SrLa₂O₄ (Fd-3m, #227) / HSE06 / mean atomic volume 20 Å3/atom
MgIn₄Te₄ (R-3m, #166) / PBEsol / mean atomic volume 30 Å3/atom
thorium monotelluride (ThTe) (I4₁md, #109) / r2SCAN+rVV10 / mean atomic volume 32 Å3/atom; vs experimental value: ThTe (Pm-3m): volume 27.96 Å³/atom (diffraction)
Si4O5(PO4)2 (P1) / r²SCAN / mean atomic volume 14 Å3/atom
BiSn₅Se₆ (P2₁/m, #11) / rev-vdW-DF2 / mean atomic volume 27 Å3/atom
Li₂MgNi₃O₈ (P4₃32, #212) / r²SCAN / mean atomic volume 9 Å3/atom
SrNdCu₄ (C2/m, #12) / r²SCAN / mean atomic volume 21 Å3/atom
Co₂PdTa₄Se₁₂ (C2/m, #12) / r2SCAN+rVV10 / mean atomic volume 21 Å3/atom
Hf2MoAl3 (R-3m) / r²SCAN / mean atomic volume 17 Å3/atom
Ir2Te3Se3 (Fdd2) / r2SCAN+rVV10 / mean atomic volume 23 Å3/atom
Tb4As2Se3 (Cm) / r2SCAN+rVV10 / mean atomic volume 27 Å3/atom
KFe₁₀GaGe₂As₂ (Pm, #6) / r²SCAN / mean atomic volume 15 Å3/atom
CsLa12Zn6Ge5AsO13 (P21/m) / r²SCAN / mean atomic volume 20 Å3/atom
ordered Zr₁.₅Ti₁.₅Mo₂Te₁.₅Se₂S₆.₅ (P3, #143) / r²SCAN / mean atomic volume 24 Å3/atom
Nb₂Au₂Hg₇Pb₅S₄ (P3m1, #156) / r²SCAN / mean atomic volume 25 Å3/atom
K₁₆PdTi₁₅S₄₀ (P1, #1) / r2SCANh / mean atomic volume 25 Å3/atom